Simulation summary

| crystal | symmetry | system | functional | remark | largest spin moment on one atom [μB] | lab value |
|---|---|---|---|---|---|---|
| Mo₃Se₄Te₄V | P3m1, No. 156 | - | r2SCAN+rVV10 | - | 1.115 | - |
| V2CdCl6 | C2/m | - | DFT-r2SCAN | not the ground state | 2.622 | - |
| BrCl₃Cs₄ | Pm-3m, No. 221 | substitutional selenium on the bromine site, substitution level 1/4 | DFT-r2SCAN | doubtful | 0.839 | - |
| Co₂Pt | - | (001) thin film, thickness of about 11 Å, with substitution of the outermost Co by Rh | mBEEF | - | 2.098 | - |
| AgAsCuO₄ | I-4, No. 82 | - | mBEEF | - | 0.669 | - |
| NaNiO2 | Pmmn | (100) surface, 8.4 Å film | DFT-HSE06 | - | 1.593 | - |
| CrRuIrGa | F-43m | (110) surface, 4.2 Å film | DFT (LDA) | not the ground state | 0.001 | - |
| Ag₂AlTi | - | (110) thin film, thickness: approx. 8 Å | DFT-HSE06 | - | 1.564 | - |
| IORb₃ | P6₃/mmc, No. 194 | neutral missing oxygen atom, 30 atoms per supercell | DD-r2SCANH | - | 0.000 | - |
| CrRaS₂ | - | (001) thin film, thickness: approx. 9 Å, indexing: ordered cell, substitution: Te for outermost S | HSEsol | - | 3.505 | - |
| CuGd₂O₄ | I4/mmm, No. 139 | - | DFT-HSE06 | - | 6.853 | - |
| Ni2SiO4 | Fd-3m | - | LMBJ | - | 1.799 | Ni2SiO4 (Pnma): ordered moment 2.08 μB (for Ni, 2 K, neutron powder diffraction) |
| Br₄F₂Rb₂V | I4/mmm, No. 139 | (100)-oriented surface, 11.2 Å thick | HSE03 | - | 1.012 | - |
| Al₆GaN₈Y | P-42m, No. 111 | neutral missing nitrogen atom (next to 3 Al and 1 Y), 32 atoms per supercell | DFT-r2SCAN | - | 0.073 | - |
| Al₅CoIr₄ | P4/mmm, No. 123 | (110)-oriented surface, 8.4 Å thick | HSE12s | doubtful | 1.875 | - |
| AlO₄V | Pnc2, No. 30 | substitutional bromine on the oxygen site (next to 2 Al and 1 V), substitution level 1/16 | r2SCAN+D3(BJ)-ATM | doubtful: differences from other cells or methods may come from unequal k-meshes, smearings or other settings | 0.764 | - |